| Compound | Symmetry | System | Method | Remark | Calculated minimum direct band gap [eV] | expt. |
|---|---|---|---|---|---|---|
| orthorhombic Na2YS2F | #65 | at the lattice parameters of Na2YSe2F | HSE06@PBE | - | 2.987 | - |
| trigonal GaAl2BN4 | #156 | - | r2SCAN+rVV10 | - | 1.738 | - |
| monoclinic Ge2As2STe4 | #8 | - | HSE06@PBE | doubtful: the step to a band edge, which was taken from another method's bands, may not hold here | 0.387 | - |
| SnGeSeTe | Pmn21 | - | optB88-vdW | - | 0.761 | - |
| A-type yttrium oxide | - | - | PBE0 | - | 6.930 | Y2O3 (Ia-3): band gap = 5.6 eV (approximate) |
| rhombohedral yttrium chromite | #167 | - | WC+U | - | 3.617 | - |
| orthorhombic Al4P3As | #38 | -1% (001) biaxial strain | GLLB-SC | - | 2.497 | - |
| SnS2 | Fd-3m | +2% uniaxial strain along [110] | HSEsol | - | 2.006 | unstrained SnS2 (CdI2 type, P-3m1): smallest direct gap = 2.88 eV (single crystal, forbidden direct transitions, optical absorption) |
| InGa5P6 | Cm | +3.6% shear strain between [100] and [001] | HSE06@PBE | - | 1.798 | - |
| orthorhombic Ba2CaSn3O9 | #65 | at the lattice parameters of Ba2CaTi3O9 | DFT (PBE) | doubtful | 2.154 | - |
| tetragonal SrTi2SnO6 | #123 | under 1.5 GPa | DFT (PBE) | - | 1.655 | - |
| rhombohedral Hf2PtNiSn2 | #160 | -1.5% (0001) biaxial strain | DFT (PBE) | - | 1.129 | - |
| rhombohedral CdZnO2 | #160 | +2% (0001) biaxial strain | DFT (PBEsol) | doubtful: the gap is so narrow that the bands may be crossed or inverted | 0.017 | - |
| tetragonal Rb2FBr | #127 | +1% uniaxial strain parallel to [100] | WC | - | 3.857 | - |
| cubic KO4Cl | #216 | - | r2SCAN meta-GGA | - | 5.685 | KO4Cl (Pnma): band gap = 6.0 eV (approximate value) |
| HfSiO4 | Cmmm | - | GW (G0W0@PBE) | - | 3.741 | - |
| rhombohedral Pb2CuO2Br | #166 | - | r2SCANh | - | 2.794 | - |
| orthorhombic hafnium titanate | #65 | - | HSE06 hybrid DFT | - | 3.866 | - |
| orthorhombic Na3PAs2Br2 | #42 | - | HSE06 hybrid DFT | - | 1.444 | - |
| monoclinic Ga2PAs | #8 | -0.8% uniaxial strain parallel to [001] | GW (G0W0@PBEsol) | - | 1.592 | GaP0.5As0.5 (alloy, F-43m): smallest direct gap = 2.04 eV (polycrystal, 1e+17 carriers per cm³, 300 K, electroreflectance) |
| HP3-silicon disulfide | - | - | HSE06@PBE | - | 4.423 | - |
| orthorhombic H2HgGeO4 | #26 | - | HSE06@PBE | - | 1.922 | - |
| tetragonal bismuth niobate | #119 | under 5 GPa | DFT (PBE) | - | 1.902 | BiNbO4 (P-1): optical gap = 3.36 eV (at an unstated temperature, by diffuse reflectance, on a polycrystal) |
| wurtzite SiGe | - | - | HSE06@PBE | - | 0.970 | - |
| NaAgCl2 | P4/mmm | +1.6% biaxial strain in the (110) plane | PBE0@PBE | - | 5.521 | - |
| ScGa2AlN4 | P-42m | at 12 GPa | GW (G0W0@PBE) | - | 4.491 | - |
| ZrNBr | Pmmn | - | PBE0@PBE | - | 3.760 | - |
| Ta2O5 | Cmmm | started as P2/m | GLLB-SC | - | 5.064 | Ta2O5 (Amm2): band gap = 4.0 eV (powder, diffuse reflectance) |
| cadmium iodide | - | 2D sheet | WC | - | 2.752 | - |
| monoclinic Sc4GaN5 | #12 | - | DFT (PBE) | - | 1.276 | - |
| rhombohedral ZnCdGaAl3O8 | #160 | -0.75% (0001) biaxial strain | HSE06@PBE | - | 4.587 | - |
| tetragonal aluminum thiophosphate | #112 | - | DFT-LDA | - | 2.635 | - |